First-principles data

[DFT-PBEsol] Sr4AsBr5 (C2/m, No. 12): average volume per atom = 35 Å^3/atom
[DFT-PBEsol] MgCo2BiO6 (R3): average volume per atom = 10 Å^3/atom
[DFT-r2SCAN] Zr5Si4 (R-3m), +0.75% biaxial strain in the (0001) plane: average volume per atom = 20 Å^3/atom
[DFT-r2SCAN] tetragonal SrCuO2, at 2 GPa: average volume per atom = 13 Å^3/atom
[DFT-PBEsol] W2MnPtNi2 (P4mm, No. 99) (remark: not the ground state): average volume per atom = 13 Å^3/atom
[HISS] Nb5WCo4 (P4/mmm, No. 123), -0.75% uniaxial strain along [001]: average volume per atom = 14 Å^3/atom
[DFT-r2SCAN] Cu2SrSnSe4 (I-42m, No. 121), at 6 GPa: average volume per atom = 22 Å^3/atom
[DFT-r2SCAN] Ga7N2As3Sb2 (R3m, No. 160), at 2 GPa: average volume per atom = 20 Å^3/atom
[MACE-MPA-0 (machine-learned potential)] fergusonite yttrium niobate: average volume per atom = 13 Å^3/atom [experiment: volume = 12.22 Å³/atom (diffraction)]
[MACE-MPA-0 (machine-learned potential)] Sr3Sc2TiO9 (P-3m1, No. 164): average volume per atom = 13 Å^3/atom
[MACE-MPA-0 (machine-learned potential)] Cd4STe3 (R3m): average volume per atom = 34 Å^3/atom
[MACE-MPA-0 (machine-learned potential)] MnRh5 (Cmmm, No. 65): average volume per atom = 14 Å^3/atom
[PET-OMAD-S (machine-learned potential)] Sr2Ca2Bi2Se (I4/mmm, No. 139), at 1 GPa: average volume per atom = 34 Å^3/atom
[DFT-PBEsol] ZrMo3 (Immm, No. 71): average volume per atom = 16 Å^3/atom
[DFT-PBEsol] ilmenite-type zinc metastannate, +0.5% uniaxial strain along [0001]: average volume per atom = 11 Å^3/atom
[PET-OMat-S (machine-learned potential)] DyCoAl2 (Cmcm, No. 63): average volume per atom = 18 Å^3/atom